How well do first-principles methods describe AuTeCl7 (P-1)?

Volume
- calculated, r²SCAN+rVV10: 27.79 Å³/atom
- calculated, r²SCAN+D4: 28.6 Å³/atom
- experiment: 28.47 Å³/atom (diffraction)